MgCd5La8Ge2 (I4/mmm) / DFT (r2SCAN) / atomic volume 29.4 A^3/atom
Ni$_3$PtSi$_8$ (Pm$\bar{3}$m) / DFT-PBEsol / atomic volume 13.8 A^3/atom
Sc$_3$Hf$_2$ZrRu$_3$Ir$_3$ (Imm2) / DFT-PBEsol / atomic volume 16.4 A^3/atom
Pd3AuSn6 (R-3m) / DFT-PBEsol / atomic volume 21.8 A^3/atom
TiTa$_5$W$_6$ (Immm) / DFT (r2SCAN) / atomic volume 16.7 A^3/atom
ScCuS$_2$ (P3m1) / MACE-MPA-0 (machine-learned potential) / atomic volume 18.4 A^3/atom; vs measured: volume 18.40 Å³/atom (diffraction)
TaTi2Sn2Se10 (C2/m) / r2SCAN+D3(BJ) / atomic volume 24.1 A^3/atom
Tl$_2$PdClBr$_3$ (Amm2) / PET-OMat-S (machine-learned potential) / atomic volume 35.7 A^3/atom
LaYMo$_2$N$_6$ (Pm) / DFT (r2SCAN) / atomic volume 16.1 A^3/atom
SrAu2Al (Cmcm) / DFT-PBEsol / atomic volume 23.1 A^3/atom
Ta$_8$Nb$_3$ (C2/m) / DFT (r2SCAN) / atomic volume 18.0 A^3/atom
InSbTe2S (Cm) / PET-OMat-S+D3(BJ) (machine-learned potential) / atomic volume 28.9 A^3/atom
MnFe$_3$ (P4/mmm) / PET-OMat-S (machine-learned potential) / atomic volume 11.2 A^3/atom
Pt2SeS (P4/mmm) / DFT (r2SCAN) / atomic volume 17.0 A^3/atom
RbKAuBr4 (Pmmm) / PET-OMAD-S (machine-learned potential) / atomic volume 34.5 A^3/atom
Hf$_3$VCo$_4$Si$_4$ (Pm) / DFT-PBEsol / atomic volume 13.4 A^3/atom